Calculations on InAl3As4 [P-43m] (+1.6% uniaxial strain along [001]) with DD-r²SCANH yield a theoretical lowest direct bandgap of 2.249 eV. Calculations on RbVBr6 [C2/m, no. 12] (with the lattice vectors of CsVBr6) with hybrid DFT (HSE06) yield a theoretical lowest direct bandgap of 1.367 eV. With HSE06+D3(BJ), we obtain for rhombohedral MoS2 (+3% [11-20] uniaxial strain, lateral dimensions fixed) a theoretical lowest direct bandgap of 1.995 eV. Calculations on CsSbCl6 [R-3] (+2.4% biaxial strain in the (0001) plane) with RS-DDH yield a theoretical lowest direct bandgap of 4.947 eV. Calculations on ZrTiHf2O8 [C222] (on the lattice of ZrTiGe2O8) with hybrid DFT (HSE06) yield a theoretical lowest direct bandgap of 5.042 eV. Calculations on stannite Cu2CdSiTe4 (biaxial ε_∥ = +0.5%, (001) plane) with GW (G0W0 from PBEsol) yield a theoretical lowest direct bandgap of 0.898 eV. When unstrained LiInTe2 (tetragonal, I-42d) is measured, the band gap is 1.5 eV (direct). Calculations on LiInTe2 [P-3m1, no. 164] (+1.5% [11-20] uniaxial strain) with QSGW yield a theoretical lowest direct bandgap of 1.856 eV. Calculations on K2NaIrH6 [Fm-3m] (-1.6% biaxial strain in the (110) plane) with DFT (PBEsol) yield a theoretical lowest direct bandgap of 2.476 eV. Calculations on NaAgAl2S4 [I-4] (-1% biaxial strain in the (001) plane) with hybrid DFT (HSE06) yield a theoretical lowest direct bandgap of 3.857 eV, a strain energy E_s of 0.664 meV atom⁻¹ and a half-trace of the in-plane stress tensor (compression negative) of -0.485 GPa. Calculations on Mg2STe [R3m, no. 160] with DFT (PBEsol) yield a theoretical lowest direct bandgap of 1.447 eV. Calculations on Tl2ThSnS4 [P2/m, no. 10] with HISS+SOC yield a theoretical lowest direct bandgap of 1.698 eV. Calculations on SnHf2SiO8 [C2/m, no. 12] with hybrid DFT (HSE06) yield a theoretical lowest direct bandgap of 3.721 eV. Calculations on Al2SnSe [I-42d] (+1% biaxial strain in the (110) plane) with M08-SO yield a theoretical lowest direct bandgap of 3.360 eV. Calculations on RbVF6 [R-3m, no. 166] with DFT (LDA) yield a theoretical lowest direct bandgap of 3.117 eV. Calculations on ZrSn2S2Se4 [C2/m, no. 12] with HISS yield a theoretical lowest direct bandgap of 1.708 eV. Calculations on In3AlN4 [R3m, no. 160] with HISS yield a theoretical lowest direct bandgap of 1.932 eV. Calculations on K2TlInI4 [P2/m] with r²SCAN50 yield a theoretical lowest direct bandgap of 5.463 eV. Calculations on HfSSe [P3m1, no. 156] (biaxial ε_∥ = -1%, (0001) plane) with SOGGA11 yield a theoretical lowest direct bandgap of 1.306 eV. Calculations on PbF4 [I4/mmm] (+1% biaxial strain in the (001) plane) with HSE06@PBE yield a theoretical lowest direct bandgap of 4.077 eV. With DFT (PBEsol), we obtain for LiTaOsSn [F-43m, no. 216] a theoretical lowest direct bandgap of 1.601 eV. Calculations on InBN2 [P-4m2, no. 115] (biaxial ε_∥ = -1.5%, (110) plane) with hybrid DFT (HSE06) yield a theoretical lowest direct bandgap of 2.053 eV. Calculations on Li2BeSiTe4 [I-4, no. 82] (at p = 6 GPa) with r²SCAN+D3(BJ)-ATM yield a theoretical lowest direct bandgap of 1.815 eV. With hybrid DFT (HSE06), we obtain for InAl3Sb4 [P-43m, no. 215] (at p = 3 GPa) a theoretical lowest direct bandgap of 1.482 eV. With DFT (LDA), we obtain for Mg3ZnO4 [R-3m, no. 166] a theoretical lowest direct bandgap of 3.375 eV. Experimentally, SnS (Pnma) has a smallest direct gap of 1.3 eV (orthorhombic). With hybrid DFT (HSE06), we obtain for alpha-SnS [Pnma] a theoretical lowest direct bandgap of 1.679 eV. Calculations on MnRe3Ga4Si4 [I4mm] (+3% uniaxial strain along [110], other dimensions held) with revPBE0 yield a theoretical lowest direct bandgap of 1.652 eV. With hybrid DFT (HSE06), we obtain for NaBa2SbO [P4/mmm, no. 123] a theoretical lowest direct bandgap of 0.413 eV. With hybrid DFT (HSE06), we obtain for CaSb2SnO6 [R3] (+1.5% shear strain between [1-100] and [0001]) a theoretical lowest direct bandgap of 4.377 eV. With hybrid DFT (HSE06), we obtain for Mo3WO12 [Cm] (-1.2% biaxial strain in the (001) plane) a theoretical lowest direct bandgap of 2.101 eV. With hybrid DFT (HSE06), we obtain for SnSi3 [Cm, no. 8] ((001)-plane biaxial strain: +3%, cell clamped out of plane) a theoretical lowest direct bandgap of 1.147 eV, a strain energy E_s of 23.73 meV atom⁻¹ and a half-trace of the in-plane stress tensor (compression negative) of 5.098 GPa. In experiments on GaAl2N3 (alloy, P63mc), the band gap is 4.87 eV (film, optical transmittance and reflectance). Calculations on GaAl2N3 [I4/mmm, no. 139] (biaxial ε_∥ = -2.4%, (001) plane) with hybrid DFT (HSE06) yield a theoretical lowest direct bandgap of 5.236 eV. Calculations on InAlBP3 [Cm, no. 8] with hybrid DFT (HSE06) yield a theoretical lowest direct bandgap of 1.421 eV.